Calculated properties

vdW-DF3-opt2 run on Cr3C2 (space group Pnma) finished: cell volume per atom = 8.6 Å³/atom [measured: volume = 8.98 Å³/atom (diffraction)]
vdW-DF3-opt2 run on Sn4As3 (space group R-3m) finished: cell volume per atom = 25.5 Å³/atom [measured: volume = 24.76 Å³/atom (diffraction)]
PBE run on rock salt TaN finished: cell volume per atom = 10.8 Å³/atom [measured: TaN (P6/mmm): volume = 11.28 Å³/atom (diffraction)]
PBE run on Ti2GaN MAX phase finished: cell volume per atom = 13.1 Å³/atom
rev-vdW-DF2 run on chalcostibite CuSbS2 (space group Pnma) finished: cell volume per atom = 20.9 Å³/atom [measured: volume = 20.69 Å³/atom (diffraction)]
PBE0 run on Ag2GeS3 (space group Cmc2_1) finished: cell volume per atom = 22.7 Å³/atom [measured: volume = 22.06 Å³/atom (diffraction)]
vdW-DF-cx run on orthorhombic SiS2 finished: cell volume per atom = 24.3 Å³/atom [measured: volume = 24.96 Å³/atom (diffraction)]
vdW-DF2 run on CsCl-type LaMg finished: cell volume per atom = 32.7 Å³/atom [measured: volume = 31.29 Å³/atom (diffraction)]
BEEF-vdW run on C15 NbCo2 (space group Fd-3m) finished: cell volume per atom = 12.8 Å³/atom [measured: volume = 12.95 Å³/atom (diffraction)]
vdW-DF2 run on CsErZnTe3 (space group Cmcm) finished: cell volume per atom = 39.2 Å³/atom [measured: volume = 35.01 Å³/atom (153 K, diffraction)]
BLYP run on C1b MnPtSn finished: cell volume per atom = 21.1 Å³/atom [measured: volume = 20.48 Å³/atom (diffraction)]
r²SCAN run on AlB2-type MgB2 (space group P6/mmm) finished: cell volume per atom = 9.6 Å³/atom [measured: volume = 9.68 Å³/atom (diffraction)]
PBE0 run on Li2B4O7 (space group I41cd) finished: cell volume per atom = 9.2 Å³/atom [measured: volume = 8.85 Å³/atom (diffraction)]
LDA run on ferruccite (NaBF4) (space group Cmcm) finished: cell volume per atom = 10.8 Å³/atom [measured: volume = 12.11 Å³/atom (diffraction)]
r2SCANh run on EuF3 (space group Pnma) finished: cell volume per atom = 12.7 Å³/atom [measured: volume = 12.74 Å³/atom (diffraction)]
rVV10 run on CeIn3 (space group Pm-3m) finished: cell volume per atom = 26.8 Å³/atom [measured: volume = 25.80 Å³/atom (diffraction)]